Calculated properties

A15 Mo3Pt in Pm-3n, Ga substituting for Mo, 1 in 24 by DFT (r2SCAN) -> unit-cell edge length a 4.984 Å, mean dopant-site bond length (CN = 14) 2.896 Å, volumetric strain based on volume per atom -0.057 %
Cs$_{2}$CoSe$_{2}$F in P$\bar{3}$m1 by hybrid DFT (HSE06) -> unit-cell edge length a 3.812 Å, lattice constant c 11.65 Å, ρ 5.684 g cm⁻³, average nearest-neighbour interatomic distance 2.708 Å, average distance from Se to its 3 nearest neighbors 2.487 Å
Ga$_{7}$P$_{5}$Sb$_{2}$ in Cm by DFT (r2SCAN) -> unit-cell edge length a 6.912 Å, unit-cell edge length b 3.990 Å, lattice constant c 23.01 Å
OsBr$_{4}$ in Cmmm by r²SCAN+rVV10 -> unit-cell edge length a 8.385 Å, unit-cell edge length b 8.791 Å, lattice constant c 3.767 Å
AuZnGe in F$\bar{4}$3m, aluminum incorporated on the zinc sublattice (Al$_\text{Zn}$), 1 in 8 by DFT (r2SCAN) -> unit-cell edge length a 6.074 Å, mean dopant-site bond length (CN = 4) 2.596 Å, volumetric strain based on volume per atom -0.086 %
Sn$_{3}$Ge$_{2}$Si$_{7}$ in Pm, arsenic incorporated on the germanium sublattice (As$_\text{Ge}$) (next to 3 Si and 1 Sn), 1 in 8 by DFT (r2SCAN) -> unit-cell edge length a 7.094 Å, unit-cell edge length b 4.079 Å, lattice constant c 9.879 Å, mean dopant-site bond length (CN = 4) 2.518 Å, volumetric strain based on volume per atom 0.211 %
SrCaAuAl in Amm2 by DFT (r2SCAN) -> unit-cell edge length a 4.537 Å, unit-cell edge length b 4.446 Å, lattice constant c 11.61 Å
KTlTe$_{5}$ in Cm, lead incorporated on the thallium sublattice (Pb$_\text{Tl}$), 1 in 4 by DFT (r2SCAN) -> unit-cell edge length a 11.19 Å, unit-cell edge length b 9.007 Å, lattice constant c 5.635 Å, mean dopant-site bond length (CN = 9) 3.723 Å, volumetric strain based on volume per atom -1.005 %
Sc2Zn3O6 in R3m, In substituting for Zn (site 1 of 3), 1 in 9 by DFT (r2SCAN) -> unit-cell edge length a 3.347 Å, lattice constant c 42.18 Å, mean dopant-site bond length (CN = 4) 2.111 Å, volumetric strain based on volume per atom 2.134 %
RuRh$_{3}$ in I4/mmm by DFT (r2SCAN) -> unit-cell edge length a 3.794 Å, lattice constant c 7.617 Å
NbSn$_{2}$S$_{6}$, aluminum incorporated on the tin sublattice (Al$_\text{Sn}$) in a sheet, 1 in 8 by DFT (r2SCAN) -> unit-cell edge length a 6.316 Å, thickness between the outermost atoms 2.858 Å, mean dopant-site bond length (CN = 6) 2.462 Å, relative variation of the area per atom -1.549 %
SrPd$_{2}$In in R$\bar{3}$m by DFT (r2SCAN) -> unit-cell edge length a 4.627 Å, lattice constant c 15.48 Å
MgCd$_{2}$S$_{3}$, (10$\bar{1}$0) slab, about 10 Å thick ({211} on the underlying cubic axes) by DFT-PBEsol -> unit-cell edge length a 3.775 Å, unit-cell edge length b 9.241 Å, average nearest-neighbour interatomic distance 2.488 Å, thickness between the outermost atoms 8.503 Å
L10 MnPd, bismuth incorporated on the manganese sublattice (Bi$_\text{Mn}$), 1 in 16 by DFT (r2SCAN) -> unit-cell edge length a 2.892 Å, lattice constant c 3.633 Å, mean dopant-site bond length (CN = 12) 2.863 Å, volumetric strain based on volume per atom 2.073 %
Y$_{4}$Pd$_{3}$Ge in Pmm2 by DFT (r2SCAN) -> unit-cell edge length a 3.900 Å, unit-cell edge length b 4.339 Å, lattice constant c 10.71 Å
W3MoSe7Te in Pm, Sb substituting for Se (site 5 of 7), 1 in 28 by r²SCAN+D3(BJ) -> unit-cell edge length a 5.777 Å, unit-cell edge length b 3.340 Å, lattice constant c 13.19 Å, mean dopant-site bond length (CN = 3) 2.726 Å, volumetric strain based on volume per atom 0.268 %
delafossite AgAlO$_{2}$ in R$\bar{3}$m by hybrid DFT (HSE06) -> unit-cell edge length a 2.888 Å, lattice constant c 18.33 Å [measured: a = 2.89, c = 18.27 Å]
Sr2AlNbO6 in Fm-3m, Na substituting for Sr, 25% Na by DFT (r2SCAN) -> unit-cell edge length a 7.759 Å, mean dopant-site bond length (CN = 12) 2.759 Å, volumetric strain based on volume per atom -1.071 %
MnCo5Ga4 in P4/mmm by DFT (r2SCAN) (remark: doubtful) -> unit-cell edge length a 2.885 Å, lattice constant c 14.04 Å, ρ 8.926 g cm⁻³, average nearest-neighbour interatomic distance 2.462 Å, smallest interatomic separation 2.448 Å
γ-ZrH, hafnium incorporated on the zirconium sublattice (Hf$_\text{Zr}$), 25% Hf by DFT (r2SCAN) -> unit-cell edge length a 3.239 Å, lattice constant c 4.922 Å, mean dopant-site bond length (CN = 4) 2.012 Å, volumetric strain based on volume per atom -1.616 %
Hf$_{2}$ZrS$_{3}$Se$_{3}$ in P31m by r²SCAN+D3(BJ) -> unit-cell edge length a 6.412 Å, lattice constant c 6.038 Å
ordered In$_{0.5}$Al$_{0.5}$As$_{0.5}$P$_{0.25}$Sb$_{0.25}$ in Cm by hybrid DFT (HSE06) -> unit-cell edge length a 13.88 Å, unit-cell edge length b 4.200 Å, lattice constant c 7.314 Å, ρ 4.638 g cm⁻³, average nearest-neighbour interatomic distance 2.499 Å, average distance from P to its 4 nearest neighbors 2.497 Å
In in Im-3m by DFT (r2SCAN) -> unit-cell edge length a 3.766 Å, ρ 7.138 g cm⁻³, average nearest-neighbour interatomic distance 3.262 Å, average distance from In to its 8 nearest neighbors 3.262 Å [measured: In (face-centred tetragonal, I4/mmm): density = 7.3 g/cm³ (293.2 K)]
TaCo$_{2}$Al in Fm$\bar{3}$m by DFT (r2SCAN) -> unit-cell edge length a 5.921 Å, ρ 10.43 g cm⁻³, average nearest-neighbour interatomic distance 2.564 Å, smallest interatomic separation 2.564 Å [measured: a = 5.93 Å]